Computed values

r2SCAN meta-GGA gives tetragonal SrTiO3 [I4/mcm] a calculated lowest direct bandgap of 2.505 eV. In experiments on SrTiO3 (I4/mcm), the band gap is 3.26 eV (perovskite, single crystal, 3 K, optical absorption).

DFT-LDA predicts that AgAl [No. 194] has a density of states within about 0.2 eV of the Fermi energy of 0.298 states/eV per atom and an average band velocity magnitude at E_F of 9.114 10⁵ m/s.

DFT (PBE) gives HfWO₅ [No. 6] (biaxial ε_∥ = -2%, (001) plane) a total energy per atom referenced to zero strain of 10.73 meV atom⁻¹ and a ⟨σ_∥⟩ (tension positive) of -6.283 GPa.

MACE-MPA-0 (machine-learned potential) predicts that Al₂O₂Se [No. 139] has a volume of 12.5 A^3/atom.

DFT (PBEsol) gives indium monoarsenide [No. 12] a volume of 21.9 A^3/atom. In the lab, InAs (F-43m) shows a volume of 27.79 Å³/atom (diffraction).

DFT (PBEsol) gives WC [P63mc] a density of 13.02 g/cm³, an avg. NN distance r_NN of 1.998 Å, a unit-cell parameter a of 3.119 Å, a c-axis lattice parameter of 17.79 Å and a mean W-site bond distance (CN = 4) of 2.032 Å. Measurements on WC (hexagonal, P-6m2) find a density of 15.77 g/cm³ (X-ray density).

r2SCAN meta-GGA gives FeCo₂Pd [No. 47] (remark: doubtful: it includes the strain energy of another functional's geometry) an enthalpy of formation of 0.04 eV per atom.

rVV10 predicts that SbOBr₃ [No. 12] has a volume of 25.7 A^3/atom.

SevenNet-l3i5 (machine-learned potential) gives BaCaTi₂O₆ [No. 99] a lowest optical-branch frequency at the BZ center (negative for an imaginary mode) of 15.98 cm^-1.

DFT (PBEsol) predicts that Pt6GeSi2 [P-6] (-2% uniaxial strain along [0001]) has a density of states within about 0.2 eV of the Fermi energy of 0.196 states/eV per atom, a total energy per atom referenced to zero strain of 1.598 meV atom⁻¹ and a uniaxial tensile stress (negative in compression) of -1.632 GPa.

rVV10 predicts that GeSnC₂ [No. 187] has a volume of 18.3 A^3/atom.

GLLB-SC gives Mg8S4Se3Te [P3m1] a m_h* (harmonic average over directions) of 0.514 m0.

DFT (PBEsol) predicts that RuCu [No. 166] has a volume of 12.6 A^3/atom.

DFT-LDA predicts that post-perovskite calcium iridate has a density of states within about 0.2 eV of the Fermi energy of 0.654 states/eV per atom.

AM05 predicts that KCaZrTaO₆ [No. 216] (remark: without LO-TO splitting) has an ω_max(Γ) of 905 cm^-1.

PW91 predicts that ScInN₂ [No. 166] (remark: doubtful) has an electron band mass of 0.21 m0.